ordered Ga₀.₅Al₀.₅N (space group P3m1, No. 156), uniaxial strain ε = +1.5% along [11̄00] by PET-OMat-S+D3(BJ) (machine-learned potential) → cell volume per atom 11.0 Å³ per atom
ordered WSe₀.₅Te₁.₅ (space group P3m1, No. 156) by rev-vdW-DF2 → cell volume per atom 24.3 Å³ per atom
TaW3 (space group Pm-3n) by revPBE (remark: doubtful) → DOS within ~0.2 eV of E_F 0.706 states/eV per atom
TiCd₂GeO₆ (space group R3, No. 146) by DFT (PBE) → cell volume per atom 12.1 Å³ per atom
ordered PbS₀.₅Te₀.₅ (space group P3m1, No. 156) by DFT (PBE) → density 5.984 g/cm³, mean nearest-neighbor separation 2.918 Å, lattice constant a 5.266 Å, unit-cell edge length c 6.635 Å, mean bond length between the Pb site and its 4 nearest neighbours 3.036 Å
ZnTa₂Si (space group Pmmm, No. 47) by RPBE (remark: doubtful) → mean magnitude of the group velocity on the Fermi surface 5.684 10⁵ m/s
cubic STO (space group Pm3̄m, No. 221) by DFT (PBEsol) → cell volume per atom 11.9 Å³ per atom [measured: volume 11.91 Å³/atom (diffraction)]
TaW2MoS8 (space group Pmm2) by GFN1-xTB (tight binding) (remark: without LO-TO splitting) → highest phonon wavenumber at q = 0 (without LO–TO splitting) 432 cm⁻¹
Ga3Al2N5 (space group I-4m2) by DFT (PBE) → calculated VBM–CBM gap 2.30 eV [measured: Al0.4Ga0.6N (alloy, wurtzite, P63mc): band gap 4.22 eV (film, 295 K, optical transmission)]
Ag2Bi (space group R-3m) by DFT (PBEsol) → density 10.95 g/cm³, mean nearest-neighbor separation 2.879 Å, lattice constant a 3.296 Å, unit-cell edge length c 20.55 Å, mean bond length between the Bi site and its 12 nearest neighbours 3.183 Å
Fe₅Mn₃ (space group Im3̄m, No. 229) by DFT (PBEsol) → lattice constant a 5.554 Å, density 8.608 g/cm³, mean nearest-neighbor separation 2.405 Å
HfWSe₂Te₂ (space group P6̄m2, No. 187) by DFT (LDA) (remark: doubtful: it includes the strain energy of another functional's geometry) → ΔH_f -0.51 eV/atom
CuC₆ (space group P6/mmm, No. 191) by r²SCAN+rVV10 → DOS within ~0.2 eV of E_F 0.225 states/eV per atom
ZnMg₂O₃ (space group P3̄m1, No. 164), uniaxial strain ε = +0.8% along [0001] by r²SCAN+D4 (remark: without LO-TO splitting) → highest phonon wavenumber at q = 0 (without LO–TO splitting) 637 cm⁻¹
titanium disilicide (space group Fm3̄m, No. 225) by DFT (r2SCAN) → cell volume per atom 17.3 Å³ per atom [measured: TiSi2 (Fddd): volume 14.14 Å³/atom (diffraction)]
InBN2 (space group P3m1) by DFT (PBEsol) → calculated VBM–CBM gap 0.80 eV
Al₂In₂Ca (space group Imm2, No. 44) by PBE+D3 → cell volume per atom 24.5 Å³ per atom
cobalt monosilicide (space group Pnma, No. 62) by SevenNet-l3i5 (machine-learned potential) → cell volume per atom 11.6 Å³ per atom
cubic strontium hafnate (space group Pm3̄m, No. 221), under 2 GPa by GW (G₀W₀@PBE) → calculated min. direct gap 5.839 eV [measured: SrHfO3 (Pnma): band gap 6.1 eV (film, spectroscopic ellipsometry)]
cubic PZO (space group Pm3̄m, No. 221), under 12 GPa by HSE06@PBE → calculated VBM–CBM gap 3.49 eV
In2AlNSb2 (space group I-4m2), -2% biaxial strain in the (001) plane by LAK → cell volume per atom 26.6 Å³ per atom
SnVSe₂S₂ (space group P3m1, No. 156) by PBE+D3(BJ) → calculated VBM–CBM gap 0.00 eV
Sr3MgNb2O9 (space group P-3m1) by SevenNet-l3i5 (machine-learned potential) → cell volume per atom 13.4 Å³ per atom
VMoC₂ (space group P3̄m1, No. 164) by LAK → DOS within ~0.2 eV of E_F 0.773 states/eV per atom, mean magnitude of the group velocity on the Fermi surface 2.935 10⁵ m/s
SbB₅P₆ (space group Amm2, No. 38) by GFN1-xTB (tight binding) → cell volume per atom 17.1 Å³ per atom
Zn₅MgO₆ (space group P3m1, No. 156), ε_biax = +1% in the (0001) plane by PBE+D3 (remark: doubtful: the differences between the cells may be largely numerical noise or rounding) → electron effective mass m* 0.20 m0
MgZnCl4 (space group P-4m2), -1% uniaxial strain along [110] by rev-vdW-DF2 → cell volume per atom 24.9 Å³ per atom
AlB₃N₄ (space group Amm2, No. 38) by hybrid DFT (HSE06) → calculated VBM–CBM gap 3.94 eV
Zn₅Ca (space group F4̄3m, No. 216) by DFT (PBE) (remark: doubtful) → density of states at the Fermi level 0.382 states/eV per atom
ZnPbSTe (space group P4/mmm, No. 123) by DFT (r2SCAN) → cell volume per atom 25.7 Å³ per atom
Ni₄CdZnO₈ (space group F4̄3m, No. 216), at the lattice parameters of ZnCdRh₄O₈ by DFT (PBEsol) → net spin moment 0.28 μB/atom
ordered AlSe₀.₅S₀.₅, freestanding sheet, at the lattice parameters of Ga₂SeS by DFT (r2SCAN) → calculated min. direct gap 3.007 eV